Computed values

We ran r2SCAN+U on orthorhombic Ba2CuLa4O10Pt [#65] and found that its phonon mean free path at 50% cumulative lattice thermal conductivity at room temperature (BTE, r2SCAN+U) is 10.6 nm and its 4-phonon to total scattering rate ratio τ_4ph⁻¹/τ_tot⁻¹ for heat-carrying modes (phonon BTE, r2SCAN+U, 300 K) is 10.8 %.

When rhombohedral GdOPZn [#166] is calculated with DFT-r2SCAN, the atomic volume is 17.0 Å³ per atom.

When tetragonal Co2KP2 [#139] is calculated with DFT-r2SCAN, the incompressibility is 62 GPa.

When the (01-12) surface of LaAgHf2N4 [P-3m1] is calculated with DFT-r2SCAN, the ionization potential (IP) is 3.43 eV.

We ran Boltzmann equation in r2SCAN on La3Ga5O12 [Ia-3d] and found that its mean phonon Γ/ω at room temperature (r2SCAN BTE) is 1.89 %.

When tetragonal Ir4LiO24Sm9 [#80] is calculated with DFT-r2SCAN, the mass density is 8.36 g/cm^3 and the energy relative to competing phases is 47 meV/atom.

We ran DFT-r2SCAN on Sc2NbC3 [Immm] and found that its incompressibility is 208 GPa.

We ran the bands' velocities (r2SCAN, with PBEsol's spin-orbit correction) on WMoAlB2 [Cmcm] (spin-orbit: if heavy) and found that its unscreened free-carrier plasma energy (r2SCAN meta-GGA, any SOC correction included) is 4.79 eV.

We ran DFT-r2SCAN on orthorhombic CdCuTe2Tl [#62] and found that its magnetic moment is 0.00 μB per atom.

When orthorhombic CuMg2 [#70] is calculated with r2SCAN+rVV10, the ΔEf is -0.08 eV/atom. As measured, it has a formation enthalpy of -29.5 kJ/mol (orthorhombic, 298 K).

We ran Boltzmann equation in r2SCAN+U, with Ni's mass set to 24.3 on rocksalt NiO (temperature: 300, mass of: Ni, mass: 24.3) (remark: without scattering by spins) and found that its orientation-averaged phonon thermal conductivity at room temperature from the Boltzmann transport equation using r²SCAN+U and a modified mass for one element is 79.23 W m⁻¹ K⁻¹, its largest principal value of the r2SCAN+U BTE lattice thermal conductivity tensor at room temperature after mass substitution on one element is 79.23 W m⁻¹ K⁻¹, its minimum over directions of the lattice thermal conductivity κl at room temperature from r2SCAN+U Boltzmann transport with mass substitution on one element is 79.23 W m⁻¹ K⁻¹, its ratio of κph in the most conductive direction to that in the least conductive at room temperature with one element assigned a different mass (BTE, r2SCAN with Hubbard U) is 1.00, its directionally averaged lattice thermal conductivity of the isotopically pure crystal at room temperature from the Boltzmann transport equation using r²SCAN+U, with an altered atomic mass for one element is 89.61 W m⁻¹ K⁻¹ and its r²SCAN+U phonon BTE thermal conductivity in the a direction at room temperature with a modified mass for one atomic species is 79.23 W m⁻¹ K⁻¹.

When LuB2C2 [P4/mbm] is calculated with DFT-r2SCAN, the atomic volume is 9.7 Å³ per atom. When it is measured, the volume is 9.76 Å³/atom (diffraction).

We ran DFT-r2SCAN on orthorhombic La2O4Zn [#62] and found that its mass density is 5.61 g/cm^3, its energy relative to competing phases is 37 meV/atom and its cohesive energy of the solid is 6.02 eV/atom.

When a beta′-MoO3(0 0 1) slab [#14] is calculated with DFT-r2SCAN (remark: may be polar), the surface energy is 1.59 J/m^2.

When Mg31ZnO32 [Pm-3m] is calculated with DFT-r2SCAN, the atomic volume is 9.3 Å³ per atom.

We ran DFT-r2SCAN on ZnGa4Se5 [P-3m1] and found that its mass density is 4.82 g/cm^3, its energy relative to competing phases is 41 meV/atom and its cohesive energy of the solid is 3.23 eV/atom.